{"compound": "Ag2In2S3Se", "space_group": "C2", "method": "PET-MAD-S 1.6 (machine-learned potential)", "bulk modulus B0 [GPa]": 50}
{"compound": "oP10-FeB4", "method": "r2SCAN", "bulk modulus B0 [GPa]": 287, "lab value": "bulk modulus 252 GPa (orthorhombic Pnnm, 300 K, single crystal X-ray diffraction in diamond anvil cell)"}